First-principles data

At the GFN1-xTB (tight binding) level, 1T-TiSe2 (P-3m1) (relaxed at 4 GPa from the octahedral 1T polytype) shows a D(E) averaged from about 0.2 eV below to about 0.2 eV above EF of 2.096 states/eV per atom and a mean magnitude of the group velocity on the Fermi surface of 0.570 10⁵ m/s.
At the r²SCAN+rVV10 level, ordered Ge1.5Si1.5C (Pm) shows a D(E) averaged from about 0.2 eV below to about 0.2 eV above EF of 0.130 states/eV per atom.
According to v2-sregTM, Hf2VS2Se4 (P-3m1) has a D(E) averaged from about 0.2 eV below to about 0.2 eV above EF of 0.240 states/eV per atom, a spin polarisation of the electronic states near the Fermi level of 79.39 % and a maximum atom-resolved spin moment of 1.275 Bohr magnetons.
According to rev-vdW-DF2, TiReSe4 (P2/m) has a D(E) averaged from about 0.2 eV below to about 0.2 eV above EF of 0.539 states/eV per atom.
At the DFT (r2SCAN) level, NaCl-type NpS shows a D(E) averaged from about 0.2 eV below to about 0.2 eV above EF of 1.773 states/eV per atom, a mean magnitude of the group velocity on the Fermi surface of 1.736 10⁵ m/s, a spin polarisation of the electronic states near the Fermi level of 68.00 % and a maximum atom-resolved spin moment of 3.858 Bohr magnetons. Experiment gives it an ordered moment of 0.7 μB (for Np).
According to v2-sregTM, V2NbGa2 (P4/mbm) (ε = -2.4% along [110], all other strain components zero) has a D(E) averaged from about 0.2 eV below to about 0.2 eV above EF of 0.486 states/eV per atom.
According to DFT-PBEsol, Au4CuIn5 (P3m1) has a D(E) averaged from about 0.2 eV below to about 0.2 eV above EF of 0.333 states/eV per atom.
According to WC, RuNi3 (Pm-3m) (on the lattice of RuPd3) has a D(E) averaged from about 0.2 eV below to about 0.2 eV above EF of 1.419 states/eV per atom, a mean magnitude of the group velocity on the Fermi surface of 2.172 10⁵ m/s, a spin polarisation of the electronic states near the Fermi level of -52.62 %, a shear modulus (VRH average) of 40.43 GPa, an isotropic Young's modulus in the Voigt–Reuss–Hill (VRH) scheme of 98.43 GPa and an elastic modulus C11 of 95.10 GPa.
According to DFT (r2SCAN), Heusler NbCo2Al (Fm-3m) (-1.5% uniaxial strain along [001]) has a D(E) averaged from about 0.2 eV below to about 0.2 eV above EF of 0.213 states/eV per atom, a mean magnitude of the group velocity on the Fermi surface of 4.584 10⁵ m/s, a spin polarisation of the electronic states near the Fermi level of 99.97 % and a maximum atom-resolved spin moment of 1.184 Bohr magnetons. Experimentally, unstrained NbCo2Al (Fm-3m) has an ordered moment of 0.67 μB (for Co).
At the DFT (r2SCAN) level, Y2RePt3Si4 (P-4m2) (+3% biaxial strain in the (001) plane) shows a D(E) averaged from about 0.2 eV below to about 0.2 eV above EF of 0.352 states/eV per atom, an energy relative to the unstrained structure of 23.92 meV atom⁻¹ and a ⟨σ∥⟩ (tension positive) of 7.363 GPa.
According to PBEsol+SOC, Sc3Sn (Pm-3m) has a D(E) averaged from about 0.2 eV below to about 0.2 eV above EF of 1.987 states/eV per atom.
According to hybrid DFT (HSE06), Al3Mo2Cu (P4/mmm) (+2% biaxial strain parallel to (001), zero out-of-plane strain) has a D(E) averaged from about 0.2 eV below to about 0.2 eV above EF of 0.405 states/eV per atom, an energy relative to the unstrained structure of 12.11 meV atom⁻¹ and a ⟨σ∥⟩ (tension positive) of 6.169 GPa.
According to DFT (r2SCAN), Ni2ZrTi (C2/m) (at 2.5 GPa) has a D(E) averaged from about 0.2 eV below to about 0.2 eV above EF of 0.539 states/eV per atom.
According to rev-vdW-DF2, Mo4AgGeC2 (P-6m2) has a D(E) averaged from about 0.2 eV below to about 0.2 eV above EF of 0.570 states/eV per atom.
At the HISS level, Bi3S4 (R-3m) (+1.6% biaxial strain parallel to (0001), zero out-of-plane strain) shows a D(E) averaged from about 0.2 eV below to about 0.2 eV above EF of 0.290 states/eV per atom.
At the WC level, D022 VAl3 (applied [100]–[001] shear of +3.6%) shows a D(E) averaged from about 0.2 eV below to about 0.2 eV above EF of 0.250 states/eV per atom and a mean magnitude of the group velocity on the Fermi surface of 1.990 10⁵ m/s.